Simulation summary

Ni₂CoSiS₄ (space group C2) by r²SCAN -> largest atom-resolved magnetic moment 2.14 Bohr magnetons, magnetic polarization J 0.00 T, energy advantage of parallel spin alignment over the best alternative arrangement -2 meV per magnetic atom
Ta2Nb3As2P3 (space group P63/mmc) by r²SCAN -> magnetic moment per atom 0.00 Bohr magnetons per atom
MgAl2O4 (space group Imma) by r²SCAN -> magnetic moment per atom 0.00 Bohr magnetons per atom
Ca2CoTeO6 (space group P21/c) by r²SCAN+rVV10 -> largest atom-resolved magnetic moment 2.54 Bohr magnetons, magnetic polarization J 0.00 T, energy advantage of parallel spin alignment over the best alternative arrangement -17 meV per magnetic atom [observed: ordered moment = 2.37 μB (for Co, 2.2 K, neutron powder diffraction)]
orthorhombic PtZnGa (space group No. 62) by r²SCAN -> mass per unit volume 11.99 g/cc, energy relative to competing phases 18 meV atom⁻¹, cohesive energy 3.88 eV atom⁻¹, N(E$_F$) 0.23 per eV per atom
orthorhombic U$_2$NSe$_2$ (space group No. 62) by r²SCAN+rVV10 -> formation energy per atom -1.70 eV atom⁻¹
rhombohedral UHfO$_4$ (space group No. 166) by r²SCAN+U -> average volume per atom 12.2 A^3/atom
orthorhombic MgMn$_3$Te$_4$ (space group No. 51) by a study of an altermagnet's splitting in HSE06 (with r²SCAN+rVV10's k-mesh correction) -> HSE06-calculated average altermagnetic (AM) splitting of opposite-spin bands 0.113 eV